First-principles data

α-Ti by DFT-PBEsol => volume 16.7 Å³ per atom [measured: volume 17.64 Å³/atom (diffraction)]
GeBiGaS$_4$ [I$\bar{4}$m2, #119] by DFT-PBE => lattice constant a 5.470 Å, lattice constant c 10.50 Å, density 5.068 g/cm³, mean distance to the nearest neighbour 2.581 Å, longest distance from S to its first shell of neighbours 2.737 Å
Al$_4$Co$_4$Sr$_3$ [I$\bar{4}$3m, #217] by DFT-PBE => largest spin moment on one atom 0.240 μB
ordered Cd$_{0.25}$Hg$_{0.75}$Se$_{0.125}$S$_{0.125}$Te$_{0.75}$ [R3m, #160] by Stillinger-Weber (force field) => volume 31.8 Å³ per atom
TiO$_2$ [P3$_1$21, #152], -0.5% uniaxial strain along [11-20] by DFT (r2SCAN) => lattice constant a 5.709 Å, lattice constant c 6.288 Å, density 2.249 g/cm³, mean distance to the nearest neighbour 1.808 Å, shortest distance from Ti to its first shell of neighbours 1.807 Å, longest distance from Ti to its first shell of neighbours 1.809 Å [measured: unstrained TiO2 (rutile, P42/mnm): density 4.245 g/cm³]
HfO2 [P42/nmc] by DFT (r2SCAN) => volume 10.9 Å³ per atom [measured: HfO2 (P21/c): volume 11.53 Å³/atom (diffraction)]
RuWNiAl [F-43m], on the lattice of RuCoNiAl by WC => density of states within about 0.2 eV of the Fermi level 0.667 states/eV per atom, mean Fermi velocity 3.249 10⁵ m/s, largest spin moment on one atom 0.000 μB
h-BN [P63/mmc], +2% uniaxial strain along [11-20] by LDA (VWN) => calculated smallest direct gap 3.349 eV [measured: BN (hexagonal layered, P63/mmc): smallest direct gap 6.36 eV (film, 300 K, photocurrent excitation spectroscopy)]